Simulation summary

## SrCuFe2O5 [Cmcm]
r2SCAN+U results
volume: 11.2 Å³ per atom

## WS2 [C2/m]
DFT (PBE) results
density: 6.22 g/cm³
energy above competing phases: 178 meV/atom
cohesive energy: 5.49 eV/atom
states at Fermi level: 0.26 per eV per atom
measured: WS2 (P63/mmc): cohesive energy = 5.71 eV per atom (heats of formation); WS2 (tungstenite, hexagonal, P63/mmc): density = 7.5 g/cm³ (283 K)

## Ba2TiO4 (dibarium titanate) [P2_1/c]
r2SCANh results
formation energy: -3.31 eV per atom
measured: formation enthalpy = -2243 kJ/mol

## MgAuGa [P-62m]
r2SCAN meta-GGA results
computed band gap: 0.00 eV

## Mn3RhC [Pm-3m]
r2SCAN meta-GGA results
density: 7.60 g/cm³
energy above competing phases: 94 meV/atom
cohesive energy: 4.72 eV/atom
states at Fermi level: 0.49 per eV per atom

## BeGa2S4 [I-4]
r2SCAN+rVV10 results
density: 3.47 g/cm³
energy above competing phases: 5 meV/atom
cohesive energy: 4.13 eV/atom

## Sn2SeS3 [Pm]
r2SCAN+rVV10 results
exfoliation energy: 16.1 meV/Å²

## Fe3GeH [Pm-3m]
r2SCAN meta-GGA results
largest atomic moment: 2.47 μB
magnetisation: 1.79 T
size of the spin polarisation at Fermi level: 41 %
lead of parallel spins over the best other order: 31 meV per magnetic atom

## CaNiAsH [P4/nmm]
r2SCAN meta-GGA results
net magnetic moment: 0.00 μB per atom

## Li13Ni2N5 [P6/mmm]
r2SCAN meta-GGA results
largest atomic moment: 0.73 μB
magnetisation: 0.11 T
size of the spin polarisation at Fermi level: 98 %
lead of parallel spins over the best other order: 0.0 meV per magnetic atom

## WMoC [P31m]
r2SCAN meta-GGA results
net magnetic moment: 0.00 μB per atom

## HP2O2F3 [P-1]
r2SCAN+D4 results
net magnetic moment: 0.00 μB per atom